Simulation summary

Sr2BN2Cl (Pnma)
functional: HSE06
theoretical band gap: 3.89 eV

pentasulfane (C2/c, No. 15)
functional: evGW0
theoretical band gap: 4.81 eV

C15 LaOs2 (Fd-3m, No. 227)
functional: revTPSS
theoretical band gap: 0.00 eV
experimental value: band gap 0 eV (C15, a metal, no gap)

U3O8(OH)2 (P-1, No. 2)
functional: HSE06
theoretical band gap: 4.03 eV

Sr3Zr2O7 (Cmcm, No. 63)
functional: QSGW
theoretical band gap: 7.04 eV

Sr3CaRhO6 (R-3c, No. 167)
functional: HSE06
theoretical band gap: 1.51 eV

AgCdAlTe3 (C2221, No. 20)
functional: an optimally tuned hybrid with spin-orbit coupling
theoretical band gap: 2.07 eV

MgCl6 (P-1, No. 2)
functional: HSE06
theoretical band gap: 3.76 eV

CuAu-I-type platinum manganese
functional: r2SCAN
theoretical band gap: 0.00 eV
experimental value: band gap 0 eV (metallic, no gap)

K2LiBO3 (C2, No. 5)
functional: HSE06
theoretical band gap: 5.52 eV

double perovskite barium nickel tungstate
functional: HSE06
theoretical band gap: 4.51 eV
experimental value: band gap 3.2 eV (powder, UV-visible diffuse reflectance)

Mn2GaO2(BO3) (Pbam, No. 55)
functional: r2SCAN+U
theoretical band gap: 2.17 eV